Simulation summary

Calculations on ZrSiC2 [R3m, no. 160] with LDA yield an average electron effective mass of 0.48 m_0.
With PBEsol, we obtain for 3C-SiC (remark: without LO-TO splitting) a highest Γ-point phonon frequency of 786 cm-1. When it is measured, the highest zone-centre phonon is 797.5 cm⁻¹ (3C (zinc blende), 292 K, FTIR reflectance).